r²SCAN predicts that a Rb substitutional on Ba (Rb$_\text{Ba}$) in BaHfO$_{6}$Ti$_{2}$ in Pmn2$_{1}$ (1 out of 4) has a cell parameter a of 7.884 angstrom, a unit-cell edge length b of 5.643 angstrom, a lattice parameter c of 5.466 angstrom, an average of the 8 shortest interatomic distances from the doping site of 2.768 angstrom and a volume change per atom of -0.984 %.
r2SCAN-L predicts that Sn substituting for P in LiPVO4F in P-1 (1 in 4) has a total magnetization of the cell of 7 Bohr magnetons and a largest on-site spin moment of 1.827 Bohr magnetons.
rev-vdW-DF2 predicts that Co$_{5}$Si$_{3}$U in P4/mmm has a density of states within about 0.4 eV of the Fermi energy of 1.472 states/eV per atom, a spin polarization P close to the Fermi level of 29.35 % and a largest on-site spin moment of 1.524 Bohr magnetons.
r2SCAN+rVV10 predicts that a Fe substitutional on Co (Fe$_\text{Co}$) in CoNiSnZr in F$\bar{4}$3m (1 out of 8) (remark: doubtful: the cells may be in different spin or electronic states, so their differences needn't come from the stated change) has a substitution energy of -1.81 eV.
HSE06 gives Pb substituting for Ga (5-fold site) in Ba2CuGa3Al4 in C222 (1 in 9) a density of states within about 0.4 eV of the Fermi energy of 0.278 states/eV per atom.
r²SCAN gives a neutral In-site vacancy (V$_\text{In}$) in Au$_{7}$In$_{2}$MnSb$_{2}$ in I4/mmm (24-atom supercell) (remark: not the ground state) an average displacement of first-nearest-neighbor atoms away from the defect site of 0.076 angstrom and a maximum host-atom displacement of 0.358 angstrom.
mBEEF gives a Bi substitutional on Si (Bi$_\text{Si}$) (site 6 of 7) in C$_{3}$Ge$_{4}$Si$_{7}$ in P1 (1 out of 14) (remark: doubtful: it includes the strain energy of another functional's geometry) a substitution energy of 1.87 eV.
LDA gives a neutral As interstitial (As$_\text{i}$) in AlAsGa$_{2}$N$_{2}$ in Pm (24-atom supercell, referenced to the pure elements) (remark: doubtful: it includes the strain energy of another functional's geometry) a formation energy of 4.32 eV.
PBEsol predicts that a (100)-oriented film of Hf$_{2}$Te (thickness: approx. 8 Å) has a density of states within about 0.2 eV of the Fermi energy of 0.903 states/eV per atom.
PBEsol predicts that La$_{5}$Pt$_{2}$ in C2/c has a density of states within about 0.4 eV of the Fermi energy of 1.159 states/eV per atom.
vdW-DF-cx gives Heusler AlCo$_{2}$Nb a density of states within about 0.4 eV of the Fermi energy of 0.619 states/eV per atom, a spin polarization P close to the Fermi level of 2.93 % and a largest on-site spin moment of 0.916 Bohr magnetons. Measurements on AlCo2Nb (Fm-3m) find an ordered moment of 0.67 μB (for Co).
r²SCAN predicts that HfN$_{4}$Ti$_{2}$Zr in R$\bar{3}$m has a density of states within about 0.2 eV of the Fermi energy of 0.386 states/eV per atom.
HSE06 predicts that the (11$\bar{2}$0) face of RbS$_{4}$TlY$_{2}$ in P$\bar{6}$m2 (10.0 Å thin film) has a γ$_{surf}$ of 0.61 J m-2.
rMS-RPBEl gives FeMn$_{7}$ in Fm$\bar{3}$m (remark: doubtful) a density of states within about 0.4 eV of the Fermi energy of 1.212 states/eV per atom, a spin polarization P close to the Fermi level of 6.78 % and a largest on-site spin moment of 2.130 Bohr magnetons.
HSE06 predicts that the (010) surface of Y2Se2Te in Immm (8.4 Å film) has a calculated electronic band gap of 2.38 eV.
r²SCAN gives Co$_{2}$GeSc$_{2}$Si in P4mm a bulk modulus of 124 GPa.